First-principles data

Ge<sub>3</sub>SSe<sub>2</sub> [P-3m1]
functional: GGA-PBE
remark: doubtful: it includes the strain energy of another functional's geometry
heat of formation: -0.20 eV per atom

GaP (gallium phosphide) [P-6m2]
functional: GGA-PBE
heat of formation: 0.12 eV per atom
experiment: GaP (cubic, F-43m): formation enthalpy -102 kJ/mol

ordered MoSe<sub>0.5</sub>Te<sub>1.5</sub> [P2<sub>1</sub>/m]
functional: r²SCAN
remark: doubtful: it includes the strain energy of another functional's geometry
heat of formation: -0.39 eV per atom

Re4SeTe7 [P3m1]
functional: r²SCAN
remark: doubtful: it includes the strain energy of another functional's geometry
heat of formation: 0.14 eV per atom

Re<sub>2</sub>N [P6<sub>3</sub>/mmc]
functional: RPBE
remark: doubtful: it includes the strain energy of another functional's geometry
heat of formation: 0.02 eV per atom
experiment: Re2N (phase not stated): formation enthalpy 4.1 kJ/mol (298 K)

TiTaSi4 [Amm2]
functional: r²SCAN
remark: doubtful: it includes the strain energy of another functional's geometry
heat of formation: -0.40 eV per atom

Cd<sub>2</sub>LiGe [F-43m]
functional: GGA-PBE
heat of formation: -0.05 eV per atom

Co<sub>6</sub>PtNi [P-6m2]
functional: DFT-LDA
remark: doubtful: it includes the strain energy of another functional's geometry
heat of formation: -0.02 eV per atom

Co<sub>3</sub>PtGeSi<sub>3</sub> [Pm]
functional: GGA-PBEsol
heat of formation: -0.59 eV per atom

zinc-blende CdS [F-43m]
functional: GGA-PBE
heat of formation: -0.64 eV per atom
experiment: formation enthalpy -148 kJ/mol (give or take 0.022, at 298 K, by oxide melt solution calorimetry)

spinel MgSc2Se4 [Fd-3m]
functional: PET-OMat-S (machine-learned potential)
heat of formation: -1.57 eV per atom

InCu<sub>7</sub>O<sub>4</sub> [C2/m]
functional: GGA-PBEsol
heat of formation: -0.40 eV per atom